Simulation summary

Crystal & Space group & Case & experiment & Theory & Remark & Result \\
\hline
Nb3MoCN2 & I4mm & - & - & r²SCAN & - & volume 12 Å³ per atom \\
trigonal Au$_3$In$_2$Ga$_4$ & P-3m1 & (0001) surface, 10.8 Å thick film & - & PBE+D3(BJ) & doubtful: it includes the strain energy of another functional's geometry & surface energy 0.8 J/m² \\
Ga5AlP2As4 & Pm & Ge substituting for As (site 2 of 4), 12.5% Ge & - & PBEsol & - & theoretical widest gap near the Fermi level 0.615 eV; theoretical gap between filled and empty levels 0.000 eV \\
orthorhombic NiCu$_2$ & Immm & (100) surface, 3.7 Å thick film & - & r²SCAN & doubtful: it includes the strain energy of another functional's geometry & surface energy 2.1 J/m² \\
trigonal Al$_2$NP & P3m1 & (11-20) surface, 7.0 Å thick film & - & r²SCAN & - & theoretical smallest direct gap 1.964 eV \\
tetragonal sodium orthothiostannate (Na$_4$SnS$_4$) & P-42$_1$c & (001) surface, 6.9 Å thick film & - & r²SCAN & doubtful: it includes the strain energy of another functional's geometry & surface energy 0.4 J/m² \\
tetragonal PbCdSeS & I-4m2 & - & - & LDA & doubtful: the cell and its end members may not have kept one structure & energy of mixing from PbCdS2 and PbCdSe2 in the P4/mmm structure 7.793 meV/atom \\
wurtzite gallium monophosphide & - & (10-10) surface, 10.0 Å thick film & GaP (zinc-blende, F-43m): surface energy = 1.9 J/m² ((110) face) & PBEsol & - & surface energy 0.8 J/m² \\
orthorhombic PbSi$_3$Ge$_4$ & Amm2 & Fe$_{Pb}$ center, 1 out of 4 & - & PBE & - & lattice constant a 3.985 Å; lattice constant b 8.170 Å; lattice constant c 11.64 Å; mean distance from the doped site to its 4 nearest neighbours 2.367 Å; change in volume per atom -3.177 % \\
CaZrO3 & P3m1 & (11-20) surface, 5.3 Å film & - & LDA & - & surface energy 1.4 J/m² \\
Nb4WCN4 & No. 156 & neutral N-site vacancy (site 3 of 4), 40-atom supercell, referenced to the pure elements & - & r²SCAN & - & defect formation energy 3.7 eV \\
theta-aluminum(III) oxide & - & - & volume = 9.37 Å³/atom (diffraction) & MACE-MPA-0 (machine-learned potential) & - & volume 10 Å³ per atom \\
HfSeS & P3m1 & sheet, 3 layers & - & PBE+D3(BJ) & - & theoretical band gap 0.6 eV \\
orthorhombic CsCuO & Cmcm & (100) surface, 5.9 Å thick film & - & PBEsol & - & surface energy 0.2 J/m² \\
cubic rubidium hexachloroplumbate(IV) (Rb$_2$PbCl$_6$) & Fm-3m & Ga$_{Pb}$ center, 1 out of 4 & - & r²SCAN & doubtful: the cell's symmetry or starting geometry may have kept it from a lower structure & mean distance from the doped site to its 6 nearest neighbours 2.362 Å \\
trigonal InGa$_3$S$_4$ & P3m1 & - & - & PBE+D3(BJ) & - & lattice constant a 3.656 Å; lattice constant c 15.68 Å \\
tetragonal SnSiO$_4$ & P-42$_1$m & V$_{Si}^{0}$ center, supercell size: 24 atoms & - & PBE & - & theoretical widest gap near the Fermi level 1.966 eV; theoretical gap between filled and empty levels 0.000 eV \\
wurtzite aluminium nitride & P6$_3$mc & (10-10) surface, 13.5 Å thick film & - & r²SCAN & - & surface energy 2.4 J/m² \\
Ti2Mo2CN & Imm2 & (100) surface, 8.4 Å film & - & SevenNet-0 (machine-learned potential) & - & surface energy 1.8 J/m² \\
trigonal TaWMo & P3m1 & (11-20) surface, 11.3 Å thick film & - & PBEsol & - & density of states within about 0.2 eV of the Fermi level 0.664 states/eV per atom \\
orthorhombic K$_3$TaNb$_2$O$_9$ & Amm2 & V$_{O}^{0}$ center (site 4 of 5), 30-atom supercell, referenced to the pure elements & - & MACE-MPA-0+D3(BJ) (machine-learned potential) & - & defect formation energy 5.0 eV \\
hexagonal WSeTe & P6$_3$mc & two-dimensional crystal, 2-layer-thick film & - & HSE06@PBE & - & theoretical smallest direct gap 1.450 eV \\
Cu3Au-type AuAg$_3$ & - & Ga$_{Au}$ center, 1 out of 8 & - & r²SCAN & - & substitution energy 0.3 eV \\
tetragonal BaCdPF & P4/nmm & (100) surface, 8.7 Å thick film & - & MACE-MPA-0 (machine-learned potential) & - & surface energy 0.6 J/m² \\
trigonal GaAlN$_2$ & P3m1 & V$_{Al}^{0}$ center, +0.5% biaxial (0001) strain, 36-atom supercell, elemental reference states & - & SevenNet-l3i5 (machine-learned potential) & - & defect formation energy 9.4 eV \\
trigonal MgMnMo$_2$N$_4$ & P-3m1 & - & - & AM05 & - & density of states within about 0.4 eV of the Fermi level 0.303 states/eV per atom; spin polarisation near the Fermi level 3.09 %; largest spin moment on one atom 1.890 μB \\
cubic Y$_4$Bi$_3$Sb & Pm-3m & Bi$_{Sb}^{0}$ center, supercell size: 32 atoms & - & r²SCAN & - & mean outward shift of the defect site's first shell of neighbours 0.028 Å; largest shift of a host atom 0.028 Å \\
CsCl-type TiFe & - & V$_{Ti}^{0}$ center, supercell size: 32 atoms & - & PBE & - & mean outward shift of the defect site's first shell of neighbours 0.039 Å; largest shift of a host atom 0.097 Å \\
monoclinic SnPbSi$_2$O$_8$ & Pm & - & - & rSCAN & - & theoretical band gap 1.3 eV \\
rhombohedral Cu$_3$TaSeS$_3$ & R3m & - & - & PBEsol & - & volume 20 Å³ per atom \\
hexagonal boron nitride (BN) & P-6m2 & two-dimensional crystal, 4-layer-thick film & - & LDA & - & cleavage energy 0.2 J/m² \\
Al$_2$TeSe & - & two-dimensional crystal & - & PBEsol & doubtful & electron affinity 3.7 eV \\